Computed values

BiSbSeTe2, 2D slab by r²SCAN+D3(BJ) (remark: doubtful) => electron affinity χ 4.4 eV
NbGe2 (space group Fddd) by DFT (LDA) => electronic DOS g(EF) 0.440 states/eV per atom
pyrite-type RuS2 by PET-OMAD-S+D3(BJ) (machine-learned potential) => V/N 14 Å3/atom [experimental value: volume 14.72 Å³/atom (diffraction)]
Fe4N (space group R-3m) by DFT-PBEsol => V/N 10 Å3/atom [experimental value: Fe4N (P-43m): volume 10.89 Å³/atom (diffraction)]
MgCo4O5 (space group R3m) by DFT-PBE => volumetric mass density 4.862 g/cm³, avg. NN distance rNN 1.952 angstrom, lattice constant a 3.215 angstrom, c 38.94 angstrom, ⟨dNN⟩ (Co site, 4-fold coordination) 1.960 angstrom
CdSnO3 (space group C2/m), +2.4% uniaxial strain along [010] by DFT-r2SCAN => lattice constant a 12.11 angstrom, cell length b 3.335 angstrom, c 7.162 angstrom, volumetric mass density 6.712 g/cm³, avg. NN distance rNN 2.053 angstrom, minimum distance from Sn to its nearest neighbors 1.982 angstrom [experimental value: unstrained CdSnO3 (perovskite type, Pnma): density 7.615 g/cm³ (X-ray cell volume)]
CoNiSi4 (space group I41/amd), +1.6% uniaxial strain along [110] by GFN1-xTB (tight binding) => V/N 14 Å3/atom
ZrSnS2Se2, sheet by DFT-PBE => electron affinity χ 6.2 eV
YAl2Ge2 (space group P-3m1) by revPBE => density of electronic states g(E) within roughly 0.2 eV on either side of the Fermi level 0.314 states/eV per atom
Zr3SiO8 (space group P-43m), +3.6% uniaxial strain along [110], other dimensions held by DFT-r2SCAN => electron effective mass 2.82 m0
rutile SnO2 by DFT-PBE => volumetric mass density 6.611 g/cm³, avg. NN distance rNN 2.092 angstrom, lattice constant a 4.832 angstrom, c 3.243 angstrom, minimum nearest-neighbour distance for Sn 2.092 angstrom [experimental value: density 6.95 g/cm³ (tetragonal, 293 K), a = 4.737, c = 3.186 Å (tetragonal)]
AgBiO2 (space group R-3m) by PBE+D3(BJ) => V/N 18 Å3/atom